Calculated properties

Crystal; Space group; System; Theory; Remark; Result; experiment
ordered W0.75Mo0.25O3; I4mm, No. 107; -3% biaxial strain in the (001) plane; PET-OMAD-S (machine-learned potential); -; mean atomic volume 13.6 Å^3/atom; -
CsCdAs3O6; R3, No. 146; -; PBEsol; -; "wavenumber of the lowest-lying optical phonon at the Brillouin zone centre (negative if imaginary) 47.86 1/cm; average ε_∞ 3.740; long-wavelength refractive index n_∞ averaged over polarisation directions 1.934; n_e − n_o 0.032"; -
alpha-KHF2; I4/mcm, No. 140; +1.5% uniaxial strain along [100]; PBE; -; "E_strain 0.172 meV/atom; σ (uniaxial, tension positive) 0.493 GPa"; -
BC2N; P222_1, No. 17; -; PET-MAD-S 1.6 (machine-learned potential); -; mean atomic volume 5.9 Å^3/atom; -
hexagonal Ge2Sb2Te5; P-3m1; +1% uniaxial strain along [1-100]; PBE0@PBE; -; computed E_g 0.94 eV; unstrained Ge2Sb2Te5 (hexagonal, P-3m1): optical gap = 0.5 eV
Y4MnFe2B6; R-3m, No. 166; -; PBE; -; magnetic moment 0.00 μB/atom; -
LiMgPdSn; F-43m, No. 216; -; PBE; -; bulk elastic modulus 75 GPa; -
Ba2RuTaO6; P4/mmm, No. 123; -; LAK; doubtful: it includes the strain energy of another functional's geometry; E_f -2.76 eV per atom; -
Nb3MoRu5Co3; Pmm2, No. 25; +2% uniaxial strain along [001], other dimensions held; PBE; -; "density of states within about 0.4 eV of the Fermi energy 1.102 states/eV per atom; E_strain 5.078 meV/atom; σ (uniaxial, tension positive) 6.424 GPa"; -
KLuS2; R-3m, No. 166; +1.5% biaxial strain in the (10-10) plane; PBEsol; -; mean atomic volume 24.5 Å^3/atom; unstrained KLuS2 (R-3m): volume = 24.61 Å³/atom (301 K, diffraction)
K4ZnP2; R-3m, No. 166; +4.5% shear strain between [0001] and [1-100]; r²SCAN; -; effective mass of electrons 0.30 m_0; -
HfZr5N6; Pmmm, No. 47; +5.4% shear strain between [010] and [100]; PBE; -; density of states within about 0.4 eV of the Fermi energy 0.304 states/eV per atom; -